Benchmark for LuOs2Si2 (I4/mmm)

### Lattice constant a
| source | value | notes |
|---|---|---|
| r²SCAN | 4.153 Å | calculated |
| GGA-PBEsol | 4.101 Å | calculated |
| GGA-PBE | 4.156 Å | calculated |
| measured | 4.12 Å | - |

### Lattice constant c
| source | value | notes |
|---|---|---|
| r²SCAN | 9.47 Å | calculated |
| GGA-PBEsol | 9.536 Å | calculated |
| GGA-PBE | 9.583 Å | calculated |
| measured | 9.573 Å | - |